Simulation summary

| compound | space group | system | theory | remark | result | lab value |
|---|---|---|---|---|---|---|
| Ga₃Os | P4₂/mnm | - | vdW-DF-cx | - | volume per atom 18.1 Å³/atom | - |
| HfO₂ | P4₂/nmc | - | GW (G0W0@PBE) | - | computed smallest direct gap 6.363 eV | HfO2 (monoclinic, P21/c): smallest direct gap 5.61 eV (powder, 300 K, diffuse reflectance) |
| FeNaO₂ | R3̄m | +0.8% [0001] uniaxial strain | CHGNet 0.3.0 (machine-learned potential) | - | volume per atom 11.1 Å³/atom | unstrained FeNaO2 (Pna21): volume 13.60 Å³/atom (diffraction) |
| BrCl₂Lu₂P | P2/m | - | PET-OMat-S+D3(BJ) (machine-learned potential) | - | volume per atom 30.0 Å³/atom | - |
| GeLa₂O₆Pb | P4/mmm | - | DFT (PBEsol) | without LO-TO splitting | highest Γ-point phonon frequency 680 1/cm | - |
| tetrataenite (FeNi) | - | - | DFT (PBEsol) | - | volume per atom 10.8 Å³/atom | volume 11.49 Å³/atom (diffraction) |
| cubic perovskite CaO₃V | - | pressurized to 12 GPa | DFT (PBE) | - | unit cell dimension a 3.733 Å; ρ 4.438 g/cc; mean nearest-neighbour (NN) spacing 2.021 Å | CaO3V (cubic perovskite, Pm-3m) at ambient pressure: a = 3.76 Å; CaO3V (perovskite type, Pnma) at ambient pressure: density 4.291 g/cm³ (X-ray cell volume) |
| HfO₈TiZr₂ | Pm | - | GW (G0W0@PBE) | - | computed band-gap energy 5.56 eV | - |
| AlN₃Sc₂ | P3̄m1 | - | MACE-MPA-0 (machine-learned potential) | - | bulk modulus 214 GPa | - |
| 4H-CSi | - | -1.5% isotropic strain within the (0001) plane | GFN1-xTB (tight binding) | - | volume per atom 11.0 Å³/atom | unstrained CSi (R3m): volume 10.33 Å³/atom (diffraction) |
| AlO₄ScZn | R3m | -2% isotropic strain within the (0001) plane | DFT (PBE) | - | computed band-gap energy 3.27 eV | - |
| HgTe₄Zn₃ | P3m1 | - | PET-OMat-S+D3(BJ) (machine-learned potential) | - | volume per atom 29.9 Å³/atom | - |
| Ga₂InO₆Sc | R3 | -0.75% isotropic strain within the (0001) plane | WC | - | computed smallest direct gap 3.019 eV | - |
| NaCaLaI6 | P312 | - | DFT (PBE) | - | unit cell dimension a 7.941 Å; length of lattice vector c 7.171 Å; ρ 4.085 g/cc; mean nearest-neighbour (NN) spacing 3.189 Å | - |
| cubic Laves phase Co₂Ti | - | - | DFT-LDA | - | electronic DOS in a window of about ±0.2 eV centered on the Fermi energy 1.319 states/eV per atom | - |
| IMgPZn | P3m1 | +1.6% isotropic strain within the (0001) plane | r2SCAN meta-GGA | - | lowest ω_opt(Γ) (< 0 if imaginary) 48.65 1/cm | - |
| CPb9 | I-4 | - | DFT-LDA | doubtful: it includes the strain energy of another functional's geometry | heat of formation 0.45 eV per atom | - |
| Al₂AsSb | P4̄m2 | +1% [110] uniaxial strain | DFT (PBEsol) | - | volume per atom 26.0 Å³/atom | - |
| CdHgSSe | P3m1 | - | PET-MAD-S 1.6+D3(BJ) (machine-learned potential) | - | heat of formation -0.51 eV per atom | - |
| LiNaO₈Ti₄ | F4̄3m | - | MACE-MPA-0 (machine-learned potential) | - | lowest ω_opt(Γ) (< 0 if imaginary) 112.7 1/cm | - |
| AsGa | P6₃/mmc | - | SevenNet-0 (machine-learned potential) | - | volume per atom 19.8 Å³/atom | AsGa (F-43m): volume 22.59 Å³/atom (diffraction) |
| Al₄Cu₃NiTi₄ | Pm | +1.5% isotropic strain within the (001) plane | DFT-LDA | - | electronic DOS in a window of about ±0.4 eV centered on the Fermi energy 1.085 states/eV per atom; spin polarisation of the electronic states near the Fermi level 1.32 %; maximum local spin moment 0.453 μ_B | - |
| Hf2TiO6 | Immm | - | HSE06 hybrid DFT | - | computed band-gap energy 3.24 eV | - |
| F₂INa | R3̄m | - | PBE0 | - | computed band-gap energy 4.63 eV | - |
| CoCu | P6̄m2 | - | DFT (PBEsol) | - | heat of formation 0.16 eV per atom | - |
| Ga₂InPSb₂ | I4̄m2 | - | DFT (PBE) | doubtful: it includes the strain energy of another functional's geometry | heat of formation -0.14 eV per atom | - |
| Sb2S3 | - | sheet, -2% uniaxial strain in its plane, at right angles to a shortest lattice vector | DFT (PBEsol) | - | computed smallest direct gap 1.172 eV | - |
| Cs2CuScCl6 | P-3m1 | -1% biaxial strain in the (11-20) plane | DFT (PBEsol) | - | CBM effective mass 1.44 m_e | - |
| SeTeW | P6₃mc | - | GW (G0W0@LDA) | doubtful | computed band-gap energy 0.92 eV | - |
| AsKO₂ | R3̄m | - | DFT (PBE) | - | ρ 4.119 g/cc; mean nearest-neighbour (NN) spacing 2.361 Å; unit cell dimension a 3.325 Å; length of lattice vector c 18.45 Å; mean As-site bond distance (CN = 6) 2.245 Å | - |
| Ga₃InP₄ | R3m | +2.4% isotropic strain within the (112̄0) plane | r²SCAN+rVV10 | - | directionally averaged hole effective mass (harmonic mean) 0.252 m_e | - |
| C₂SiTa | P4̄m2 | keeping the VSiC₂ lattice | DFT (PBE) | - | mean nearest-neighbour (NN) spacing 1.898 Å; mean Ta-site bond distance (CN = 4) 2.025 Å | - |